Formula & Space group & System & experiment & Method & Remark & Highest-frequency Γ mode without LO–TO splitting [cm^-1] \\
\hline
HgZnSTe & R3m & - & - & Stillinger-Weber (force field) & without LO-TO splitting & 415 \\
cubic CdAu$_2$Y & Fm$\bar{3}$m & on the lattice of YAu2In & - & AM05 & without LO-TO splitting & 161 \\
orthorhombic ZnAgPt$_2$ & Pmmm & +1% biaxial strain in the (100) plane & - & PET-MAD-S 1.6 (machine-learned potential) & without LO-TO splitting & 185 \\
hexagonal Cu$_3$O$_2$Se & P$\bar{6}$m2 & - & - & MACE-MPA-0 (machine-learned potential) & without LO-TO splitting & 429 \\
wurtzite CdSe & P63mc & +1.6% biaxial strain in the (11-20) plane & - & r2SCAN & without LO-TO splitting & 178 \\
dhcp palladium & - & +3% biaxial strain in the (0001) plane & - & PET-OMat-S (machine-learned potential) & without LO-TO splitting & 208 \\
tetragonal Al$_2$YLaO$_6$ & I$\bar{4}$2m & - & - & SevenNet-0+D3(BJ) (machine-learned potential) & without LO-TO splitting & 758 \\
trigonal MgSr$_2$BaGe$_2$O$_8$ & P$\bar{3}$m1 & on the lattice of BaSr2MgSi2O8 & - & r2SCAN & without LO-TO splitting & 879 \\
MoSe2 & - & sheet & - & PBE & without LO-TO splitting & 344 \\
Pb3S2Se & I4/mmm & -0.5% biaxial strain in the (001) plane & - & PET-OMat-S (machine-learned potential) & without LO-TO splitting & 173 \\
KBiGe2O6 & I-42m & - & - & MACE-MPA-0 (machine-learned potential) & without LO-TO splitting & 655 \\
trigonal HfSSe & P3m1 & - & - & r2SCAN+D3(BJ)-ATM & without LO-TO splitting & 306 \\
B2 ZnTi & - & +1.6% biaxial strain in the (001) plane & - & PET-MAD-S 1.6 (machine-learned potential) & without LO-TO splitting & 225 \\
cubic V$_2$Ni & Fm$\bar{3}$m & - & - & AM05 & without LO-TO splitting & 229 \\
ZnO & F-43m & - & ZnO (P63mc): highest zone-centre phonon = 551.7 cm⁻¹ (single crystal, 10 K, inelastic neutron scattering) & PBEsol & without LO-TO splitting & 385 \\
tetragonal Ga$_2$InN$_3$ & I$\bar{4}$m2 & +1% biaxial strain in the (001) plane & - & PBEsol & without LO-TO splitting & 631 \\